Sn4CdHg3Se8 (R3m)
functional: BEEF-vdW
mean atomic volume: 34.9 Å^3/atom

Au₂V₃Nb (Amm2, #38)
functional: DFT-r2SCAN
mean atomic volume: 15.4 Å^3/atom

Cs2Cu2SSe (Amm2)
functional: DFT-PBEsol
mean atomic volume: 33.9 Å^3/atom

Sc6Mn3AlGa2C3 (C2/m)
functional: DFT-PBEsol
mean atomic volume: 14.8 Å^3/atom

Zr₃Sc₆S₂O (C2/m, #12)
functional: MACE-MPA-0 (machine-learned potential)
mean atomic volume: 20.4 Å^3/atom

β-CdAg₂I₄ (I4̄2m, #121)
functional: DFT-PBEsol
mean atomic volume: 36.1 Å^3/atom

CuIrBa (C2/m, #12)
functional: PET-OMat-S (machine-learned potential)
mean atomic volume: 25.2 Å^3/atom

Zr₂SiGeO₈ (I4̄m2, #119)
functional: DFT-PBEsol
mean atomic volume: 11.4 Å^3/atom

Ta₃B₄ (Immm, #71)
functional: DFT-HSE06
mean atomic volume: 10.3 Å^3/atom
experiment: volume = 10.30 Å³/atom (diffraction)

Bi2O2BrI (P4mm)
functional: r2SCAN+D3(BJ)
mean atomic volume: 22.8 Å^3/atom

Zr2Ti3Ge4 (P21/c)
functional: DFT-PBEsol
mean atomic volume: 16.6 Å^3/atom

Hg2Zn2S2TeSe (Cm)
functional: DFT-PBEsol
mean atomic volume: 25.0 Å^3/atom